Calculated properties

| Formula | Space group | System | Method | Volume [A^3/atom] | measured |
|---|---|---|---|---|---|
| B7NP6 | I-4m2 | - | SevenNet-0 (machine-learned potential) | 10.8 | - |
| Cd6SSe2Te3 | Pmm2 | - | DFT (r2SCAN) | 31.3 | - |
| CaFe2BiO6 | R3 | spin-paired calculation | DFT-PBEsol | 10.3 | - |
| V6MnCo | Amm2 | - | MACE-MPA-0 (machine-learned potential) | 12.7 | - |
| Ca2Rh | I4/mcm | - | DFT (r2SCAN) | 25.7 | - |
| BaSrCo4O8 | P-3 | -1.5% uniaxial strain along [0001] | MACE-MPA-0 (machine-learned potential) | 14.7 | - |
| Ti4RuFe3 | I4/mmm | (001) in-plane biaxial strain of -1.5% | DFT-PBEsol | 12.6 | - |
| TiTa3C3Si | R3m | - | DFT-PBEsol | 12.1 | - |
| Hf3Zr3CoSb2 | P-62m | - | DFT (r2SCAN) | 20.8 | - |
| C6H16I2N2Pd | C2/c | at 4 gigapascals | r²SCAN+rVV10 | 9.0 | C6H16I2N2Pd (C2/c) at ambient pressure: volume = 10.84 Å³/atom (100 K, diffraction) |
| MgIn2Se2S2 | C2 | - | hybrid DFT (HSE06) | 27.2 | - |
| Ag3PSe4 | Pmn21 | (001) in-plane biaxial strain of +1.5% | DFT-PBEsol | 23.7 | - |